Computed values

Formula & Symmetry & Case & Method & Computed band gap [eV] & lab value \\
\hline
delafossite copper indium oxide & - & +0.75% biaxial strain parallel to (11$\bar{2}$0) & PBEsol & 0.3 & - \\
Sn2Zn3SeTe4 & Cm & - & PBE & 0.2 & - \\
ZrHf$_{3}$O$_{8}$ & P$\bar{4}$2m, no. 111 & -2.25% equibiaxial strain in (001), other strain components zero & r2SCAN+SOC & 5.1 & - \\
spinel cadmium aluminum sulfide & - & - & PBEsol & 2.5 & CdAl2S4 (I-4): optical gap = 3.94 eV (assuming a direct transition, at 85 K, from optical transmittance and reflectance, on a single crystal) \\